crystal & symmetry & system & functional & result & experiment \\
\hline
Au$_5$Sb$_3$ & Pmm2 & neutral Sb vacancy (site 1 of 3), 32-atom supercell & DFT-PBEsol & mean outward shift of the defect site's first shell of neighbours -0.182 Å & - \\
AgAl$_3$ & Pmmn & (010) face, 4.0 Å thick & DFT-PBEsol & surface energy 1.2 J/m² & - \\
Ba$_3$CaRu$_2$O$_8$Cl & Cm & pair arrangement: intermediate & DFT-PBEsol & density of states within about 0.4 eV of the Fermi level 0.572 states/eV per atom; interaction energy of the pair (negative for attraction) -0.019 eV & - \\
BaAgCrTe$_3$ & P2$_1$/m & (001) face, 9.5 Å thick & DFT-r2SCAN & largest spin moment on one atom 3.493 μB & - \\
Mg2TaN3 & C2/m & - & PET-MAD-S 1.6 (machine-learned potential) & lowest optical phonon at the zone centre (negative if imaginary) 37.47 cm⁻¹ & - \\
HfPdAgIn & F-43m & (110) face, 4.7 Å thick & r2SCAN+rVV10 & surface energy 1.5 J/m² & - \\
SrInP & P4/nmm & (100) face, 10.7 Å thick & TASK & density of states within about 0.2 eV of the Fermi level 0.260 states/eV per atom & - \\
delta′-NbN & - & - & LDA (VWN)+SOC & density of states within about 0.4 eV of the Fermi level 0.223 states/eV per atom & - \\
Ta$_{14}$MoW & Cmmm & - & DFT-PBEsol & volume 17 Å³ per atom & - \\
K2RuF2Cl4 & C2/m & neutral Ru_i, 36-atom supercell & LC-ωPBE & calculated gap between filled and empty levels 5.423 eV; net spin moment of the cell 10 μB; largest spin moment on one atom 2.000 μB & - \\
TiPd$_4$Al$_3$ & R-3m & (11-20) face, 8.7 Å thick & DFT-r2SCAN & density of states within about 0.2 eV of the Fermi level 0.545 states/eV per atom & - \\
Fe$_3$Ge & Fm-3m & - & PBEsol+SOC & density of states within about 0.2 eV of the Fermi level 0.867 states/eV per atom; largest spin moment on one atom 2.539 μB; largest orbital moment on one atom, in size 0.050 μB & Fe3Ge (Pm-3m): ordered moment 2.2 μB (for Fe, magnetization and Mossbauer spectroscopy) \\